{"formula": "(10-10) CrIr5 surface", "sg": "P-62m, no. 189", "case": "slab thickness = 4.1 Å", "xc": "PBEsol", "density of states within about 0.2 eV of the Fermi level [states/eV per atom]": 1.518, "spin polarisation near the Fermi level [%]": 12.01, "largest spin moment on one atom [μB]": 1.896}
{"formula": "Cd6SSeTe4", "sg": "P3m1, no. 156", "case": "Sb_Te defect (site 3 of 4), 1/12 substitution", "xc": "HSE06", "remark": "doubtful", "calculated widest gap near the Fermi level [eV]": 0.686, "net spin moment of the cell [μB]": 0.000, "largest spin moment on one atom [μB]": 0.000}
{"formula": "Mg2FeTaO6", "sg": "R3, no. 146", "xc": "SevenNet-0 (machine-learned potential)", "remark": "not the ground state", "elastic constant C44 [GPa]": 67.01, "Poisson's ratio (Hill average)": 0.300}
{"formula": "LaTiO3", "sg": "C2/m, no. 12", "xc": "MACE-MPA-0 (machine-learned potential)", "volume [Å³ per atom]": 15, "experiment": "LaTiO3 (Pm-3m): volume = 12.05 Å³/atom (diffraction)"}
{"formula": "La2Y6AgAu3", "sg": "I4mm, no. 107", "xc": "r2SCAN", "volume [Å³ per atom]": 28}
{"formula": "Sb2Se2Te", "sg": "R3m, no. 160", "case": "Re_Sb defect (next to 6 Se), 12.5% Re doping", "xc": "r²SCAN+rVV10", "lattice constant a [Å]": 4.092, "lattice constant c [Å]": 28.93, "mean distance from the doped site to its 6 nearest neighbours [Å]": 2.573, "change in volume per atom [%]": -3.277}
{"formula": "Li4BaBi2", "sg": "R-3m", "case": "(10-10) surface, 4.2 Å film", "xc": "HSE12", "remark": "doubtful: it includes the strain energy of another functional's geometry", "surface energy [J/m²]": 0.6}
{"formula": "MgCo2V2O8", "sg": "C2/m", "case": "Sn substituting for V, 1 in 4", "xc": "r2SCAN", "lattice constant a [Å]": 9.997, "lattice constant b [Å]": 5.956, "lattice constant c [Å]": 5.820, "mean distance from the doped site to its 4 nearest neighbours [Å]": 1.952, "change in volume per atom [%]": 2.587}
{"formula": "(1 1 0) ScRu2Bi surface", "sg": "Fm-3m, no. 225", "case": "slab thickness = 9.1 Å", "xc": "r2SCAN", "surface energy [J/m²]": 1.6}
{"formula": "YRuSn2", "case": "(001)-oriented film, around 11 Å in thickness, indices relative to the ordered structure's axes, outermost Sn exchanged for Ga", "xc": "PBEsol", "density of states within about 0.2 eV of the Fermi level [states/eV per atom]": 0.638}
{"formula": "PbZrO3", "sg": "P21/c, no. 14", "case": "P_O defect (next to 3 Zr), 1/24 substitution", "xc": "PBEsol", "net spin moment of the cell [μB]": 1, "largest spin moment on one atom [μB]": 0.347}
{"formula": "kesterite-type Cu2ZnSnS4", "case": "Mo_Sn defect, 1/5 substitution", "xc": "r2SCAN", "lattice constant a [Å]": 5.394, "lattice constant c [Å]": 10.79, "mean distance from the doped site to its 4 nearest neighbours [Å]": 2.324, "change in volume per atom [%]": -1.015}